DFT results

We ran r²SCAN on NaBiO₂ (#15) and found that its mass density is 7.06 g/cm^3, its decomposition energy ΔE_d (compound minus competing phases) is -19 meV/atom and its cohesive energy per atom is 3.74 eV per atom.
When majindeite (Mg₂Mo₃O₈) is calculated with r²SCAN, the volume is 10.9 Å³/atom. In experiments on Mg2Mo3O8 (P63mc), the volume is 10.93 Å³/atom (293 K, diffraction).